Computed values

## LiGaI4, sheet
DFT-LDA results
remark: doubtful
mean nearest-neighbor separation: 2.744 Å

## NiCo₂Fe₃ (space group P4/mmm)
r²SCAN results
calculated E_gap: 0.00 eV

## AlTi₆SiC₄ (space group P6̄m2), (0001) in-plane biaxial strain of +3%
GGA-PBE results
DOS within ~0.4 eV of E_F: 0.310 states/eV per atom

## 2H-WSe₂, 2 GPa
PBE+D3(BJ) results
wavenumber of the lowest-lying optical phonon at the Brillouin zone centre (negative if imaginary): 31.79 cm⁻¹
average electronic part of the relative permittivity: 13.63

## KH₂PO₃Te (space group Cm)
GGA-PBEsol results
cell parameter a: 6.662 Å
length of lattice vector b: 6.381 Å
lattice constant c: 6.430 Å
mass density: 3.162 g/cm³
mean nearest-neighbor separation: 1.568 Å
angle between the a and c axes of the conventional cell: 107.9 deg

## SnCu₃CdSiO₈ (space group R3m), (0001) in-plane biaxial strain of -2%
GGA-PBEsol results
strain perpendicular to the (0001) plane: 2.654 %

## ZrHf₂S₆ (space group P3̄m1), under uniaxial strain of +1.5% in the [11̄00] direction, other dimensions fixed
PBE+D3(BJ) results
mean nearest-neighbor separation: 2.549 Å
minimum first-shell distance around S: 2.545 Å
distance from S to its farthest first-shell neighbor: 2.566 Å

## hcp Ag (space group P63/mmc), -1% biaxial strain in the (0001) plane
GGA-PBE results
DOS within ~0.2 eV of E_F: 0.293 states/eV per atom
average v_F: 13.14 10⁵ m/s
average in-plane normal stress (+ tensile, − compressive): -1.660 GPa

## HfSi₅C₆ (space group P3m1)
GGA-PBE results
remark: without LO-TO splitting
highest Γ-point phonon frequency: 888 cm⁻¹

## TlAgSe (space group Pnma)
r²SCAN+SOC results
cell volume per atom: 24.6 Å3/atom
experiment: volume = 25.11 Å³/atom (diffraction)

## NiPtSi₂ (space group Pmn2₁), uniaxial [010] strain of -1%
LAK results
DOS within ~0.2 eV of E_F: 0.248 states/eV per atom

## MgZn4S5 (space group R3m), at 4 GPa
DFT-LDA results
electron effective mass m*: 0.19 mₑ

## TiHfO₄ (space group Pmma), Pmma ordering, 100% unlike pairs
GGA-PBEsol results
total energy with respect to the Pmn21-ordered phase: 7.789 meV atom⁻¹

## ScRuBi₂O₆ (space group P4/mmm)
r²SCAN results
DOS within ~0.2 eV of E_F: 0.269 states/eV per atom
DOS spin polarization near E_F: -67.68 %
maximum site-projected spin moment: 1.078 Bohr magnetons

## Al₂SeS (space group P6̄m2), P6̄m2 ordering, 0% unlike pairs
PBE+D3(BJ) results
total energy minus that of the P6̄m2 configuration in which 33% of pairs are unlike: -0.304 meV atom⁻¹

## Cu₂NbZr (space group Amm2)
PET-OMat-S (machine-learned potential) results
G_VRH: 16.07 GPa
VRH Young's modulus: 46.24 GPa
Hill-averaged Poisson ratio: 0.439
longitudinal wave velocity of the polycrystalline aggregate: 4.316 km/s
S-wave velocity of the polycrystalline material: 1.424 km/s
Debye temperature from elastic constants: 190.3 K